{"formula": "Pt2W3Ta", "sg": "No. 65", "xc": "DFT-r2SCAN", "remark": "doubtful: two programs disagree under PBEsol", "cell length c [Å]": 12.91}
{"formula": "TlY2CsTe4", "sg": "No. 187", "case": "under biaxial strain of +1.2% in the (0001) plane", "xc": "DFT-HSE06", "calculated direct gap E_g,dir [eV]": 2.601, "hole effective mass (harmonic mean over directions) [mₑ]": 0.602, "E(ε) − E(0) [meV per atom]": 1.797, "direction-averaged in-plane stress σ_ip (positive for tension) [GPa]": 0.657}
{"formula": "MoV2O8", "sg": "No. 35", "xc": "DFT-HSE06", "calculated E_g [eV]": 2.06}
{"formula": "Rh2ZnSe4", "sg": "No. 12", "xc": "PBEsol+DMFT", "largest local d moment surviving at long times in the paramagnet [μ_B]": 0.000, "max. d-shell μ_inst [μ_B]": 1.186}
{"formula": "Ru4CoAu4", "sg": "I4/mmm", "case": "-1.2% biaxial strain in the (100) plane", "xc": "PET-OMat-S (machine-learned potential)", "average volume per atom [A^3/atom]": 15.3}
{"formula": "MnGa4CuSe8", "sg": "No. 160", "case": "under biaxial strain of +3% in the (0001) plane", "xc": "DFT-PBEsol", "density of states within about 0.4 eV of the Fermi energy [states/eV per atom]": 0.279, "spin polarization near the Fermi level [%]": 1.36, "largest single-site spin moment (m_max) [μ_B]": 3.485, "E(ε) − E(0) [meV per atom]": 14.96, "direction-averaged in-plane stress σ_ip (positive for tension) [GPa]": 3.721}
{"formula": "CrPt4AuP", "sg": "P4/mmm", "xc": "PBEsol+DMFT", "largest local d moment surviving at long times in the paramagnet [μ_B]": 4.154, "max. d-shell μ_inst [μ_B]": 4.268}
{"formula": "C7H8N4Te", "sg": "No. 4", "xc": "r²SCAN+D3(BJ)", "E_form [eV/atom]": 0.00}
{"formula": "IrGe", "sg": "No. 194", "xc": "DFT-HSE06", "polycrystalline longitudinal elastic wave velocity v_l [km/s]": 4.792, "shear sound speed (polycrystalline) [km/s]": 2.361, "θ_D from elastic constants [K]": 313.0, "experiment": "IrGe (orthorhombic MnP-type, Pnma): Debye temperature 158 K (ceramic, calorimetric, low-temperature specific heat fit below 6 K)"}
{"formula": "Ag3LaSb2", "sg": "No. 164", "case": "sheared by +1.12% between the [1-100] and [11-20] axes", "xc": "vdW-DF2", "calculated E_g [eV]": 0.00}
{"formula": "NaLiZnS2", "sg": "P3m1", "xc": "TPSSh", "calculated direct gap E_g,dir [eV]": 2.814, "experiment": "NaLiZnS2 (alloy, P-3m1): band gap 3.41 eV (UV-Vis transmission)"}
{"formula": "VTaIn6O8", "sg": "No. 25", "case": "biaxially strained by +1.6% in the (001) plane, cell otherwise fixed", "xc": "DFT-PBEsol", "calculated E_g [eV]": 1.18}
{"formula": "CrMo3N4", "sg": "No. 166", "xc": "DFT-r2SCAN", "spin polarization near the Fermi level [%]": 9.92}
{"formula": "ZnNi2AuSc4", "sg": "No. 166", "xc": "DFT-PBEsol", "elastic stiffness coefficient c33 [GPa]": 156.1, "elastic stiffness coefficient c44 [GPa]": 34.43, "ν_H": 0.347, "polycrystalline longitudinal elastic wave velocity v_l [km/s]": 4.782, "shear sound speed (polycrystalline) [km/s]": 2.317, "θ_D from elastic constants [K]": 302.0}
{"formula": "rock-salt InN", "sg": "Fm-3m", "case": "-1.6% biaxial strain in the (001) plane", "xc": "DFT-PBEsol", "E(ε) − E(0) [meV per atom]": 6.710, "direction-averaged in-plane stress σ_ip (positive for tension) [GPa]": -5.383}
{"formula": "Mg2Zn3S5", "sg": "I-4m2", "case": "on the lattice of Mg2Cd3S5", "xc": "DFT-HSE06", "calculated E_g [eV]": 2.98}
{"formula": "In2Te3", "sg": "No. 109", "xc": "v2-sregTM", "optical transition energy (median) [eV]": 4.214}
{"formula": "ZnAu2PdY4", "sg": "No. 166", "xc": "r²SCAN+rVV10", "E_form [eV/atom]": -0.79}
{"formula": "hexagonal GaTe", "sg": "P63/mmc", "case": "at 6 GPa", "xc": "rev-vdW-DF2", "density of states within about 0.2 eV of the Fermi energy [states/eV per atom]": 0.041}
{"formula": "MgTe", "sg": "No. 160", "xc": "PET-OMat-S (machine-learned potential)", "average volume per atom [A^3/atom]": 34.5, "experiment": "MgTe (P63mc): volume 32.42 Å³/atom (diffraction)"}
{"formula": "YbOCl", "sg": "No. 166", "case": "under uniaxial strain of -3% in the [11-20] direction", "xc": "B3LYP", "remark": "4f levels left out", "calculated direct gap E_g,dir [eV]": 6.956}
{"formula": "CH7P7Se4", "sg": "No. 7", "xc": "rVV10", "average volume per atom [A^3/atom]": 18.6}
{"formula": "Al2Ga3P4Sb", "sg": "No. 44", "case": "under biaxial strain of +4.5% in the (001) plane", "xc": "DFT-PBEsol", "electron effective mass m* [mₑ]": 0.18}
{"formula": "In4Au2LuY", "sg": "No. 38", "xc": "MACE-MPA-0 (machine-learned potential)", "E_form [eV/atom]": -0.49}
{"formula": "CClN", "sg": "No. 107", "case": "P = 1.5 GPa", "xc": "vdW-DF3-opt2", "average volume per atom [A^3/atom]": 19.6, "experiment": "CClN (Pmmn) at ambient pressure: volume 21.63 Å³/atom (diffraction)"}
{"formula": "SnTiSSe3", "sg": "No. 8", "xc": "HSE06+D3(BJ)", "calculated E_g [eV]": 0.00}
{"formula": "Al3Ga5Sb6As2", "sg": "No. 8", "xc": "WC", "calculated E_g [eV]": 0.33}
{"formula": "Pb3HgTe4", "sg": "P4/mmm", "xc": "DFT-r2SCAN", "remark": "doubtful: the average over energy may be far from the value at the Fermi level itself, and can even change the other way", "density of states within about 0.2 eV of the Fermi energy [states/eV per atom]": 0.362}
{"formula": "IrY4Se3", "sg": "No. 65", "xc": "optB88-vdW", "density of states within about 0.2 eV of the Fermi energy [states/eV per atom]": 0.680}
{"formula": "In2Fe3Ti", "sg": "No. 123", "xc": "DFT-PBEsol", "spin polarization near the Fermi level [%]": -54.79, "largest single-site spin moment (m_max) [μ_B]": 2.260}
{"formula": "Ta2Ru5", "sg": "R-3m", "xc": "GAM", "density of states within about 0.2 eV of the Fermi energy [states/eV per atom]": 1.221}
{"formula": "CuNiCo5", "sg": "No. 107", "xc": "DFT-PBEsol", "lattice parameter a [Å]": 2.448, "cell length c [Å]": 24.61, "ρ_calc [g/cc]": 9.390, "average nearest-neighbor distance ⟨d_NN⟩ [Å]": 2.433}